Computed values

Formula & Symmetry & System & Functional & Remark & Result & experiment \\
\hline
Heusler ZrCu2In & - & at 4 GPa & PBEsol & - & a-axis length 6.287 Å; density ρ 8.905 g/cm³; mean distance to the closest neighbouring atom 2.722 Å; minimum first-shell distance around Zr 2.722 Å; distance from Zr to its farthest first-shell neighbor 2.722 Å; volume change -2.784 % & ZrCu2In (Fm-3m) at ambient pressure: a = 6.338 Å \\
tetragonal Sc3InN4 (scandium indium nitride) & I4/mmm & at 3 GPa & r2SCAN & - & a-axis length 4.526 Å; c lattice constant 9.080 Å; density ρ 5.459 g/cm³; mean distance to the closest neighbouring atom 2.237 Å; minimum first-shell distance around N 2.193 Å; distance from N to its farthest first-shell neighbor 2.347 Å & - \\
monoclinic RuO4 (ruthenium oxide) & C2/c & - & HSE06+D3 & - & a-axis length 9.405 Å; unit-cell edge length b 4.512 Å; c lattice constant 8.625 Å; density ρ 3.349 g/cm³; mean distance to the closest neighbouring atom 1.670 Å; interaxial angle β in the conventional cell 116.6 degrees & density = 3.29 g/cm³ (monoclinic, 298 K) \\
orthorhombic K2NiSe2 (potassium nickel selenide) & Immm & - & HSE06 & - & a-axis length 3.580 Å; unit-cell edge length b 7.446 Å; c lattice constant 9.731 Å; density ρ 3.775 g/cm³; mean distance to the closest neighbouring atom 2.768 Å; average bond length from Ni to its 4 closest atoms 2.370 Å & - \\
chalcopyrite MgSiP2 & - & +2% uniaxial strain along [110] & r2SCAN & - & a-axis length 5.781 Å; c lattice constant 10.03 Å; density ρ 2.266 g/cm³; mean distance to the closest neighbouring atom 2.326 Å; minimum first-shell distance around Mg 2.550 Å; distance from Mg to its farthest first-shell neighbor 2.565 Å & unstrained MgSiP2 (chalcopyrite, I-42d): a = 5.718 Å (298 K), density = 2.29 g/cm³ (from lattice constants) \\
rhombohedral PtTe (platinum telluride) & R-3m & -2.4% uniaxial strain along [1-100] & r2SCAN+D3(BJ) & - & a-axis length 3.897 Å; c lattice constant 20.35 Å; density ρ 11.80 g/cm³; mean distance to the closest neighbouring atom 2.591 Å; minimum first-shell distance around Pt 2.591 Å; distance from Pt to its farthest first-shell neighbor 2.724 Å & unstrained PtTe (R-3m): a = 3.953, c = 19.794 Å (single crystal, 200 K, single-crystal X-ray diffraction) \\
WNi2Cu & P4/mmm & - & r2SCAN & - & a-axis length 2.654 Å; c lattice constant 6.825 Å; density ρ 12.60 g/cm³; mean distance to the closest neighbouring atom 2.507 Å & - \\
HfRuIrAl & F-43m & -1% uniaxial strain along [111] & r2SCAN & - & a-axis length 6.232 Å; density ρ 13.69 g/cm³; mean distance to the closest neighbouring atom 2.673 Å; minimum first-shell distance around Al 2.671 Å; distance from Al to its farthest first-shell neighbor 2.708 Å; ⟨ε⊥⟩ 0.269 % & - \\
orthorhombic TaNbWSi6 (tantalum niobium tungsten silicide) & Fmm2 & - & r2SCAN & - & a-axis length 4.605 Å; unit-cell edge length b 8.032 Å; c lattice constant 13.79 Å; density ρ 8.159 g/cm³; mean distance to the closest neighbouring atom 2.646 Å & - \\
rhombohedral Sr2Pd3Ge (strontium palladium germanide) & R-3m & - & PBEsol & - & a-axis length 5.695 Å; c lattice constant 12.63 Å; density ρ 7.965 g/cm³; mean distance to the closest neighbouring atom 2.810 Å & - \\
tetragonal LaRu2SiAs & I4mm & - & r2SCAN & - & a-axis length 4.221 Å; c lattice constant 10.22 Å; density ρ 8.102 g/cm³; mean distance to the closest neighbouring atom 2.563 Å & - \\
tetragonal Ti3Te2 (titanium telluride) & I4/mmm & - & r2SCAN+D3(BJ) & - & a-axis length 3.498 Å; c lattice constant 17.58 Å; density ρ 6.159 g/cm³; mean distance to the closest neighbouring atom 2.797 Å; average bond length from Ti to its 10 closest atoms 2.927 Å & - \\
triclinic H3F2 & P1 & at 3 GPa & r2SCAN+D3(BJ) & doubtful & a-axis length 3.523 Å; unit-cell edge length b 3.520 Å; c lattice constant 6.794 Å; distance from H to its farthest first-shell neighbor 0.993 Å & - \\
monoclinic HfSe3 (hafnium selenide) & P21/m & +0.75% uniaxial strain along [010] & r2SCAN+D3(BJ) & - & a-axis length 5.392 Å; unit-cell edge length b 3.752 Å; c lattice constant 9.440 Å; density ρ 7.288 g/cm³; mean distance to the closest neighbouring atom 2.533 Å; minimum first-shell distance around Hf 2.712 Å & HfSe3 (P21/m): a = 5.379 Å (295 K, powder X-ray diffraction, on the paper's own axes) \\
trigonal SrMoF6 (strontium molybdenum fluoride) & P312 & - & r2SCAN & - & a-axis length 5.391 Å; c lattice constant 5.355 Å; density ρ 3.666 g/cm³; mean distance to the closest neighbouring atom 2.019 Å & - \\
BaNi2Sn2O7 & I4/mmm & - & HSE06 & not the ground state & a-axis length 4.144 Å; c lattice constant 16.99 Å; density ρ 6.874 g/cm³; mean distance to the closest neighbouring atom 2.124 Å & - \\